Calculated properties

At the MACE-MPA-0 (machine-learned potential) level, LiCaCu4 [#65] (remark: without LO-TO splitting) shows a top zone-centre optical mode of 364 cm-1.

According to PET-OMat-S (machine-learned potential), Ir2Pd [#139] (biaxially strained by -1.6% in the (001) plane) (remark: without LO-TO splitting) has a top zone-centre optical mode of 193 cm-1.

According to PET-OMat-S (machine-learned potential), CdSn3O4 [#221] (remark: without LO-TO splitting) has a top zone-centre optical mode of 174 cm-1.

According to PBE, cuprite Cu2O (ε_[110] = +4.5%, uniaxial) (remark: without LO-TO splitting) has a top zone-centre optical mode of 609 cm-1. Measurements on unstrained Cu2O (Pn-3m) find a highest zone-centre phonon of 79 meV (Γ4- (Γ15-) mode).

According to SevenNet-0 (machine-learned potential), YAlO3 [I4/mcm] (remark: without LO-TO splitting) has a top zone-centre optical mode of 766 cm-1.

At the PBEsol level, hexagonal NiS (biaxially strained by +2.4% in the (0001) plane) (remark: without LO-TO splitting) shows a top zone-centre optical mode of 282 cm-1. Measurements on unstrained NiS (R3m) find a highest zone-centre phonon of 370 cm⁻¹ (Raman).

According to LDA, ZrN [F-43m] (remark: without LO-TO splitting) has a top zone-centre optical mode of 502 cm-1.

At the PBEsol level, GaAl3As4 [#38] (ε_[100] = -3%, uniaxial) (remark: without LO-TO splitting) shows a top zone-centre optical mode of 385 cm-1.

According to r2SCAN, a sheet of CrCl3 (remark: without LO-TO splitting) has a top zone-centre optical mode of 394 cm-1.

According to PBEsol, zircon-type ScPO4 (ε_[110] = -0.75%, uniaxial) (remark: without LO-TO splitting) has a top zone-centre optical mode of 1055 cm-1.

According to r2SCAN, wurtzite GaSb [#186] (remark: without LO-TO splitting) has a top zone-centre optical mode of 226 cm-1. In experiments on GaSb (F-43m), the highest zone-centre phonon is 226 cm⁻¹ (by Raman scattering, on a bulk sample).

According to PET-OMat-S (machine-learned potential), SbGaNAs [#156] (remark: without LO-TO splitting) has a top zone-centre optical mode of 501 cm-1.